Computed values

Within SevenNet-0+D3(BJ) (machine-learned potential), rhombohedral magnesium zinc tin oxide (MgZnSn₂O₆) (R3) is found to have an elastic constant C44 of 44.55 GPa, a Poisson's ratio (Hill average) of 0.337, a longitudinal speed of sound in a polycrystal of 6.095 km/s, a transverse speed of sound in a polycrystal of 3.024 km/s and an elastic Debye temperature of 446.8 K.
Within r²SCAN, Ru (Fm-3m) is found to have an elastic constant C44 of 256.6 GPa, a Poisson's ratio (Hill average) of 0.258, a longitudinal speed of sound in a polycrystal of 6.925 km/s, a transverse speed of sound in a polycrystal of 3.956 km/s and an elastic Debye temperature of 548.2 K. Experiment gives Ru (P63/mmc) a longitudinal speed of sound of 6.75 km/s (single crystal), a transverse speed of sound of 3668 m/s (polycrystal, 293 K) and a Debye temperature of 600 K (0 K). Experiment gives Ru (hcp, P63/mmc) a Poisson's ratio of 0.251.
Within SevenNet-l3i5 (machine-learned potential), tetragonal Na-Eu-Cd compound NaEuCd₂ (P4/mmm) is found to have an elastic constant C44 of 9.98 GPa, a Poisson's ratio (Hill average) of 0.273, a longitudinal speed of sound in a polycrystal of 2.176 km/s, a transverse speed of sound in a polycrystal of 1.215 km/s and an elastic Debye temperature of 129.6 K.
cubic germanium carbide (F4̄3m) (in the unit cell of SiC) was studied in GGA-PBEsol, where its elastic constant C44 equals 233.5 GPa, its Poisson's ratio (Hill average) equals 0.274, its longitudinal speed of sound in a polycrystal equals 8.993 km/s, its transverse speed of sound in a polycrystal equals 5.016 km/s and its elastic Debye temperature equals 763.2 K.